Computed values

[DFT (r2SCAN)] PbSO3 (lead sulfite) in Pnma: shear modulus of elasticity = 23.2 GPa, modulus of elasticity = 61.6 GPa, ν = 0.33, ρ_calc = 6.43 g cm⁻³, K = 58.9 GPa, universal anisotropy = 0.44 [experiment: density 6.468 g/cm³]
[r2SCAN+rVV10] SrDyAgSe3 in P21/m: volume = 25.8 A^3/atom
[hybrid DFT (HSE06)] Rb2BiSbO4 in C2: theoretical VBM–CBM gap = 3.01 eV
[r2SCAN+U] FeSiO3 (ferrous metasilicate) in C2/c: shear modulus of elasticity = 39.7 GPa, modulus of elasticity = 103 GPa, ν = 0.29, ρ_calc = 3.93 g cm⁻³, K = 53.2 GPa, universal anisotropy = 5.0 [experiment: bulk modulus 113 GPa (clinoferrosilite, C2/c, single crystal, isothermal, third-order Birch-Murnaghan fit, high-pressure phase extrapolated to zero pressure, high-pressure single-crystal XRD); FeSiO3 (ferrosilite, orthorhombic, Pbca): density 3.96 g/cm³; FeSiO3 (Pbca): Poisson's ratio 0.28 (295 K, Voigt-Reuss-Hill average of measured elastic constants); FeSiO3 (ferrosilite, Pbca): shear modulus 52 GPa (298 K, Voigt-Reuss-Hill average)]
[hybrid DFT (HSE06)] CsLi2Cu2Br6 in P-1: theoretical minimum vertical gap between the valence and conduction bands = 0.67 eV
[DFT (r2SCAN)] Ti2Co2In in Immm: volume = 15.1 A^3/atom
[r2SCAN+rVV10] Ga2Te2Se in Imm2: theoretical smallest same-k valence-to-conduction gap with SOC = 1.39 eV [experiment: Ga2Te2Se (defect zincblende with ordered vacancy planes, F-43m): band gap 1.22 eV (optical transmission and reflectance)]
[DFT (r2SCAN)] La2MgIr2 in Immm: Vzz(La) = 6.75 ×10²¹ V/m², asymmetry parameter η of the La EFG tensor = 0.65, La quadrupolar coupling magnitude = 33.6 MHz, highest zero-field quadrupole resonance frequency of the La nuclei = 6.89 MHz, Vzz(Mg) = 3.55 ×10²¹ V/m², asymmetry parameter η of the Mg EFG tensor = 0.49
[r2SCAN+rVV10] Fr3ScO3 in C2/m: formation energy = -2.17 eV atom⁻¹
[DFT (r2SCAN)] ScIr7 in Fm-3m: interband ε2 at 0.5 eV = 140, interband ε2 at 0.75 eV = 113, interband ε2 at 1 eV = 55, interband ε2 at 1.25 eV = 46, interband ε2 at 1.5 eV = 38, interband ε2 at 2 eV = 31
[r2SCAN+U] MnCrTi(PO4)3 in R3c: average Bader volume of Mn = 11.6 Å^3, average Bader volume of Cr = 7.5 Å^3, average Bader volume of Ti = 6.8 Å^3, average Bader volume of P = 2.8 Å^3, average Bader volume of O = 15.3 Å^3
[DFT (r2SCAN)] BaLaZn2Ge2 in P-3m1: per-atom electron population of the occupied Zn(3d) states = 9.9, normalized first moment of the occupied Zn 3d projected density of states about EF = -7.54 eV, per-atom electron population of the occupied Ge(4s) states = 1.6, normalized first moment of the occupied Ge 4s projected density of states about EF = -8.48 eV, per-atom electron population of the occupied Ge(4p) states = 3.8, normalized first moment of the occupied Ge 4p projected density of states about EF = -2.16 eV
[DFT (r2SCAN)] YNbRu2 in P4/mmm: elastic constant C11 = 310 GPa, elastic constant C12 = 98.5 GPa, elastic constant C13 = 113 GPa, elastic constant C33 = 244 GPa, elastic constant C44 = 59.7 GPa, elastic constant C66 = 56.8 GPa
[r2SCAN+U] Rb2TlFeO4 in I-4: average spin moment ms per Fe site including the moments it induces = 5 Bohr magnetons
[r2SCAN+rVV10] C8H2Mn2O6 in R-3: per-atom electron population of the occupied Mn(3d) states = 5.2, barycentre of the filled part of the Mn 3d band referenced to the valence band edge Ev = -2.30 eV, per-atom electron population of the occupied H(1s) states = 0.7, barycentre of the filled part of the H 1s band referenced to the valence band edge Ev = -6.55 eV, per-atom electron population of the occupied C(2p) states = 2.3, barycentre of the filled part of the C 2p band referenced to the valence band edge Ev = -5.95 eV
[r2SCAN+rVV10] Mg2Al2Po5 in P-3m1: Vzz(Mg) = 0.081 ×10²¹ V/m², asymmetry parameter η of the Mg EFG tensor = 0.00, Mg quadrupolar coupling magnitude = 0.390 MHz, highest zero-field quadrupole resonance frequency of the Mg nuclei = 0.117 MHz, Vzz(Al) = -1.82 ×10²¹ V/m², asymmetry parameter η of the Al EFG tensor = 0.00
[r2SCAN+rVV10] BaCuBi2 in P4/nmm: formation energy = -0.50 eV atom⁻¹
[DFT (r2SCAN)] HfZrNi2Cu2Al2 in P-4m2: CIE L* = 70, CIELAB a* (+ red, − green) = 6, b* coordinate in CIELAB colour space = 0.00, chroma (C*ab) = 6
[DFT (r2SCAN)] Ca5Au2Ga in I4/mcm: Ca-3d N(EF) per eV per Ca atom = 0.43, Au-5d N(EF) per eV per Au atom = 0.036, Ga-4s N(EF) per eV per Ga atom = 0.020, Ga-4p N(EF) per eV per Ga atom = 0.75
[DFT (r2SCAN)] Sc2ZrFe4Si4 in Immm: net magnetization = 0.00 μ_B/atom
[r2SCAN+U] Na2Cu(NO3)4 in P21/c: average Bader volume of Na = 8.7 Å^3, average Bader volume of Cu = 10.5 Å^3, average Bader volume of N = 5.7 Å^3, average Bader volume of O = 15.1 Å^3
[r2SCAN+rVV10] KTlAu2Te2 in P-3m1: formation energy = -0.46 eV atom⁻¹
[DFT (r2SCAN)] Zr4Mo3 in P6/mmm: bare intraband plasma frequency ħω_p = 4.26 eV, minimum unscreened plasma energy over polarizations = 3.64 eV, lowest plasmon frequency = 10.03 eV, −ε1/ε2 at 633 nm = 0.20, solar absorptance at zero transmittance = 34 %, daylight transmittance of a 10 nm film = 14 %
[DFT (r2SCAN)] Ti3Te4 in C2/m: ρ_calc = 6.19 g cm⁻³